formula	space group	system	method	remark	result	experiment
Sn4MgO5	P63mc	-	GGA-PBEsol	-	average electron effective mass 0.62 m0	-
rutile FeF2	P42/mnm	-	r2SCAN0	-	calculated E_gap 4.66 eV	-
SnMgN2	P3m1	in the MgGeN2 lattice	HSE	-	calculated lowest direct bandgap 1.396 eV	unstrained SnMgN2 (alloy, Fm-3m): band gap 2.3 eV
Heusler Ni2MnSi	-	-	GGA-PBEsol	-	net magnetization 0.92 μB/atom	-
Sn2NiRb2O6	C2221	-	PBE+U	-	formation energy per atom -1.73 eV per atom	-
CuSbC2O6	R-3	-	GGA-PBEsol	-	a-axis lattice constant 4.884 Å; c-axis lattice parameter 16.05 Å; volumetric mass density 4.588 g/cc; nearest-neighbor distance averaged over all atoms 1.491 Å; minimum first-shell distance around Sb 2.324 Å; longest Sb–neighbour distance in the first coordination sphere 2.324 Å	-
KLaSiS4	P21/m	+2.4% biaxial strain in the (001) plane	vdW-DF-C09	-	calculated lowest direct bandgap 2.580 eV	-
ordered Hg0.5Zn0.5Te	P3m1	-	LDA	without LO-TO splitting	highest optical phonon frequency at Γ 181 cm-1	-
ordered MgS0.5Se0.5	P3m1	at a pressure of 2 GPa	BLYP	-	average electron effective mass 0.23 m0	-
orthorhombic perovskite PbBaO3	-	uniaxial strain ε = -0.5% along [100]	r²SCAN	doubtful: the gap is so narrow that the bands may be inverted	orientationally averaged effective hole mass (harmonic average) 0.642 m0	-
GeBi2Te4	-	free-standing 2D crystal, biaxially strained in plane by +1.5%	GGA-PBE	-	total energy per atom referenced to zero strain 2.798 meV atom⁻¹; average in-plane stress (tensile positive) 1.407 N/m	-
zincblende CuI	-	+1% (111) biaxial strain	RPBE+U	-	average electron effective mass 0.20 m0	unstrained CuI (F-43m): electron mass 0.33 m_e
ordered Mo0.5W0.5O3	P4mm	uniaxial strain ε = -1.2% along [110]	GW (G0W0@PBE)	doubtful: the cells may differ in a second way, such as a distortion that only some of them made, so their differences needn't come from the stated change	calculated E_gap 1.03 eV	-
ordered Si0.5Sn0.5	R3m	-	GGA-PBE	-	near-Fermi-level density of states (DOS, window half-width ≈ 0.2 eV) 0.111 states/eV per atom	-
Sn2GeS6	-	free-standing 2D crystal, in the Sn2GeSe6 lattice	GGA-PBE	-	calculated E_gap 1.30 eV	-
GaAlSbBi	P3m1	+1.5% (0001) biaxial strain	GGA-PBE	-	lowest zone-center optical phonon frequency (negative if imaginary) 33.84 cm-1	-
CuMg2	P6222	uniaxial strain ε = -1% along [1-100]	r²SCAN	-	near-Fermi-level density of states (DOS, window half-width ≈ 0.4 eV) 0.306 states/eV per atom; total energy per atom referenced to zero strain 0.562 meV atom⁻¹; uniaxial tensile stress (negative in compression) -0.837 GPa	-
TaBaO3	Pm-3m	-	LDA	-	Voigt–Reuss–Hill shear modulus 106.0 GPa; Young's modulus (Voigt–Reuss–Hill average) 272.3 GPa; elastic modulus C11 422.4 GPa; elastic modulus C12 105.7 GPa; elastic modulus C44 80.53 GPa; isotropic Poisson ratio (VRH) 0.285	-
CsCl-type CsI	-	-	PBE+D3(BJ)	without LO-TO splitting	highest optical phonon frequency at Γ 58 cm-1	highest zone-centre phonon 63.7 cm⁻¹ (give or take 1.7)
Al6Ni2PtRh3	P4mm	-0.75% (001) biaxial strain	r²SCAN	-	average volume per atom 12.9 Å^3/atom	-
SiVN2F2	Pm	-	LDA+U	-	calculated E_gap 1.38 eV	-
Al3As2Sb	P3m1	in the Al3P2Sb lattice	HSEsol	-	calculated lowest direct bandgap 1.778 eV	-
ordered Si0.5Ge0.5	P-6m2	-1% (10-10) biaxial strain	GGA-PBE	-	lowest zone-center optical phonon frequency (negative if imaginary) 66.47 cm-1	-
ordered Ga0.5Al0.5P	Cm	uniaxial strain ε = +1.2% along [010]	PBEsol+D3(BJ)	-	orientationally averaged effective hole mass (harmonic average) 0.351 m0	-
Cu2HgSiTe4	Fmm2	-	GGA-PBEsol	doubtful: the gap is so narrow that the bands may be crossed or inverted	calculated E_gap 0.04 eV	-
GeSe	-	free-standing 2D crystal, biaxially strained in plane by -1%	GGA-PBE	doubtful	electron affinity (EA) 3.32 eV	-
MnKBO3	P63/mmc	-	PBE+U	-	a-axis lattice constant 5.378 Å; c-axis lattice parameter 5.896 Å	-
InGa2AlO6	R3	-0.5% biaxial strain in the (0001) plane	GGA-PBE	-	a-axis lattice constant 5.118 Å; c-axis lattice parameter 13.70 Å; volumetric mass density 6.048 g/cc; nearest-neighbor distance averaged over all atoms 1.948 Å; minimum first-shell distance around O 1.908 Å; longest O–neighbour distance in the first coordination sphere 2.288 Å	-
Ru2B3	P63/mmc	under biaxial strain of +1% in the (0001) plane, other dimensions fixed	LDA	-	near-Fermi-level density of states (DOS, window half-width ≈ 0.2 eV) 0.205 states/eV per atom; total energy per atom referenced to zero strain 4.051 meV atom⁻¹; average of the two in-plane principal stresses (tension taken as positive) 7.012 GPa	-
ZnK6Te4	P63mc	-	RPBE+D3(BJ)	-	orientationally averaged effective hole mass (harmonic average) 0.828 m0	-
rocksalt ZrC	Fm-3m	-	GGA-PBE	-	formation energy per atom -0.95 eV per atom	formation enthalpy -45 kcal/mol (NaCl type)
GaCu2ScO4	P-3m1	uniaxial strain ε = +1.6% along [0001]	GGA-PBEsol	-	calculated lowest direct bandgap 1.488 eV	-